DFT results

crystal  space group  case  functional  remark  result  measured
beta-gallium selenide  P6₃/mmc  +1.5% uniaxial strain along [1-100], other dimensions held  CAM-B3LYP  -  calculated minimum direct energy gap 4.175 eV  unstrained GaSe (P63/mmc): smallest direct gap 1.97 eV (powder, diffuse reflectance)
AsAlNP  P2221  -  PET-OMAD-S (machine-learned potential)  without LO-TO splitting  top zone-centre optical mode 773 cm^-1  -
tetragonal Na₂KPO₄  I4̄2m  -  HSE06  -  calculated minimum direct energy gap 6.384 eV  -
c-titanium disulfide  -  -2.25% biaxial strain in the (110) plane, other dimensions held  HSE06  -  energy relative to the unstrained structure 9.714 meV atom⁻¹; average in-plane stress (tensile positive) -3.083 GPa  -
orthorhombic magnesium orthosilicate  Cmc2₁  at 15 GPa  HSE06  -  calculated bandgap 7.58 eV  Mg2SiO4 (forsterite, Pnma) at ambient pressure: band gap 8.8 eV (298 K, approximate value)
monoclinic BaSrAu₄Ag₂Zn₄  C2/m  at 6 GPa  r²SCAN  -  mean density of states in a window of roughly ±0.4 eV centred on EF 0.326 states/eV per atom  -
cubic Li₂PdSb  F4̄3m  -  GGA-PBEsol  -  calculated bandgap 0.00 eV  -
trigonal Cs₂Sn₂PSb  P3m1  -  optB86b-vdW  -  effective mass of electrons 0.38 m_0  -
monoclinic KZrSbO₅  C2/c  -  GGA-PBEsol  -  cell volume per atom 15.7 Å³ per atom  -
Ti3Pt4  I4/mmm  -  r²SCAN  -  mean density of states in a window of roughly ±0.2 eV centred on EF 0.676 states/eV per atom  -
trigonal zinc diphosphide  P3̄m1  -  SOGGA  doubtful: it includes the strain energy of another functional's geometry  formation energy per atom 0.05 eV per atom  ZnP2 (phase not stated): formation enthalpy -24.3 kcal/mol (298 K)
BeZnSi2Sb4  I-4  -  SCAN0  -  cell volume per atom 25.4 Å³ per atom  -
rhombohedral Ba₂AuCu  R3m  -  GGA-PBEsol  -  lowest Γ-point phonon frequency excluding acoustic modes (imaginary reported as negative) 48.97 cm^-1  -
LuNi4Ga  F-43m  -  HSE06  -  lowest Γ-point phonon frequency excluding acoustic modes (imaginary reported as negative) 98.82 cm^-1  -
half-Heusler niobium iron antimonide  -  -3% biaxial strain in the (001) plane  r²SCAN  -  cell volume per atom 16.6 Å³ per atom  -
orthorhombic CsRbKNaS₂  Pmm2  -  r2SCAN+D3(BJ)  -  cell volume per atom 31.5 Å³ per atom  -